First-principles data

F7PuTc (P2_1) | r2SCAN+U | field gradient Vzz (Tc): 1.11 ×10²¹ V/m² | field gradient's asymmetry (Tc): 0.57 | quadrupole coupling size (Tc): 3.45 MHz | highest NQR line (Tc): 0.560 MHz
C6H16CdN2O11 (C2/c) | r2SCAN+rVV10 | elastic constant (C46): -2.2 GPa
AlAu8In2 (Immm) | DFT (r2SCAN) | shear modulus: 16.8 GPa | Young's modulus: 47.0 GPa | Poisson ratio: 0.40 | density: 14.9 g/cm³ | hydrostatic bulk modulus: 56.6 GPa | universal anisotropy index: 5.8
MgPtSr2 (Cmcm) | DFT (r2SCAN) | calculated band gap with spin-orbit coupling: 0.00 eV
AlC2GaTi4 (P-6m2) | DFT (r2SCAN) | mean Bader basin volume (Ti): 9.9 Å³ | mean Bader basin volume (Ga): 22.0 Å³ | mean Bader basin volume (Al): 22.5 Å³ | mean Bader basin volume (C): 13.0 Å³
Li3MnO6Rh (C2) | r2SCAN+U | mean Bader charge (Li): 0.91 e | mean Bader charge (Mn): 1.99 e | mean Bader charge (Rh): 1.78 e | mean Bader charge (O): -1.08 e
Fr4Tl5As (I4) | DFT (r2SCAN) | energy of formation: -0.24 eV per atom
Bi2Ca4S (I4_1/acd) | r2SCAN+rVV10 | energy of formation: -1.40 eV per atom
ZrIr6Al5 (Cmmm) | DFT (r2SCAN) | interband ε2 (3 eV): 15 | interband ε2 (5 eV): 11
Na2PuRb2Se4 (C2/m) | r2SCAN+rVV10 | sizes of spin moments (with spin-orbit coupling, Pu): 4.04 μB
Co4FeGa (C2/m) | DFT (r2SCAN) | energy of formation: -0.11 eV per atom
Cu2RuSc (P4/mmm) | DFT (r2SCAN) | states at the Fermi level per eV per atom of its element (Sc 3d): 0.36 | states at the Fermi level per eV per atom of its element (Ru 4d): 0.98 | states at the Fermi level per eV per atom of its element (Cu 3d): 0.12
PSe (C2/m) | hybrid DFT (HSE06) | calculated least direct gap: 1.60 eV | calculated band gap with spin-orbit coupling: 1.40 eV
Ge3MgRh4Y2 (P-4m2) | DFT (r2SCAN) | reflectance (450 nm): 53 % | reflectance (550 nm): 50 % | reflectance (633 nm): 49 % | reflectance (650 nm): 51 %
Au3Cu3Zn2 (Immm) | DFT (r2SCAN) | volume: 14.3 Å³ per atom
PtAl3 (P21/m) | DFT (r2SCAN) | width of hyperbolic range: 0.00 eV | mean interband ε2 from 800 to 2500 nm: 31
AuSbOSe (P21) | r2SCAN shifted to the HSE06 gap | calculated onset above band gap: 0.25 eV | onset of direct absorption at 10 per μm: 3.00 eV | direct absorption at 589 nm: 0.00 per μm | efficiency of an ideal solar cell 0.5 μm thick by direct absorption: 8.5 %
Fe4HfSn (F-43m) | DFT (r2SCAN) | mean Bader charge (Hf): 1.42 e | mean Bader charge (Fe): -0.29 e | mean Bader charge (Sn): -0.26 e
NbPtSe4 (Cm) | r2SCAN+rVV10 | electrons per atom (filled shells, Pt 5d): 8.5 | band centre from the Fermi level (filled shells, Pt 5d): -4.83 eV | electrons per atom (filled shells, Nb 4d): 4.0 | electrons per atom (filled shells, Se 4p): 4.3 | band centre from the Fermi level (filled shells, Se 4p): -3.83 eV
cristobalite-like GeSe2 (I-42d) | r2SCAN+rVV10 | electron density of states mass: 1.0 m_e | effective density of conduction states at 300 K: 2.5e+19 per cm³ | distance to the next conduction band: 0.00 eV | hole mass: 0.72 m_e | hole density of states mass: 0.71 m_e | effective density of valence states at 300 K: 1.5e+19 per cm³
GaInTe4Zn (I-4) | r2SCAN+rVV10 | nearest neighbours (Ga–Te): 2.63 Å | nearest neighbours (Zn–Te): 2.65 Å | nearest neighbours (In–Te): 2.80 Å
Sb2Se (P21/m) | r2SCAN+rVV10 | volume: 29.3 Å³ per atom
AsCsGeTe3 (P2_1/m) | r2SCAN+rVV10 | electrons per atom (filled shells, Te 5p): 4.4 | band centre from the valence band top (filled shells, Te 5p): -2.28 eV
Na2MnGaS4 (I-4) | DFT (r2SCAN) | net moment: 0.00 μB per atom
Ca2GaP3Pd7 (I-4m2) | DFT (r2SCAN) | wavelength (dip in reflectance): 630 nm | reflectance (dip in reflectance): 50 %
La3O2Sn (I4/mmm) | DFT (r2SCAN) (remark: elastically unstable) | elastic constant (C11): 92.3 GPa | elastic constant (C12): 146 GPa | elastic constant (C13): 44.9 GPa | elastic constant (C33): 139 GPa | elastic constant (C44): 27.7 GPa | elastic constant (C66): 57.9 GPa
perovskite CrO3Tl | r2SCAN+U | Neel temperature: 59 K | mean field temperature: 78 K | Curie Weiss temperature: -90 K | magnon bandwidth: 16 meV | fastest magnon speed: 6.1 km/s | slowest magnon speed: 4.1 km/s [experimental value: Néel temperature 89 K (by magnetic susceptibility and heat capacity)]
ClH2I3Np2 (P3m1), 237Np Mössbauer parameters | r2SCAN+rVV10 | mean isomer shift against NpAl2: 29 mm/s
Br8KPu2Tl (P2/m) | r2SCAN+U | energy above hull: 55 meV/atom | density: 4.83 g/cm³
B2Fe3O6 (Pnnm) | r2SCAN+U | bulk over shear modulus: 2.67 | longitudinal sound speed: 7.06 km/s | transverse sound speed: 3.53 km/s | mean sound speed: 3.96 km/s | Debye temperature: 548 K | minimum lattice thermal conductivity: 1.7 W/(m K)
Au3Ga4IrSr2 (P-4m2) | DFT (r2SCAN) | shear modulus: 24.5 GPa | Young's modulus: 66.9 GPa | Poisson ratio: 0.36 | density: 10 g/cm³ | hydrostatic bulk modulus: 80.8 GPa | universal anisotropy index: 2.2
GaGeCl (Cmcm) | r2SCAN+rVV10 shifted to the HSE06 gap | calculated onset above band gap: 0.01 eV | onset of direct absorption at 10 per μm: 2.28 eV | efficiency of an ideal solar cell 0.5 μm thick by direct absorption: 31.1 %